Ta2W4C5N [Cm] by GGA-PBEsol → volume 10.5 Å³ per atom
MgGeO3 [C2/m] by rigid-ion Morse (force field) → volume 11.1 Å³ per atom [experiment: MgGeO3 (C2/c): volume 10.88 Å³/atom (293 K, diffraction)]
B4SbAs3 [P-43m] by GGA-PBE → volume 15.0 Å³ per atom
RuFeCTe [Pmn21] by PBE+D3(BJ) → volume 15.6 Å³ per atom